crystal, symmetry, case, measured, functional, calculated energy band gap [eV]
trigonal CaCd₂P₂, P-3m1, +2% isotropic strain within the (0001) plane, "unstrained CaCd2P2 (P-3m1): band gap = 1.58 eV (powder, photoluminescence)", HSE06@PBE, 1.33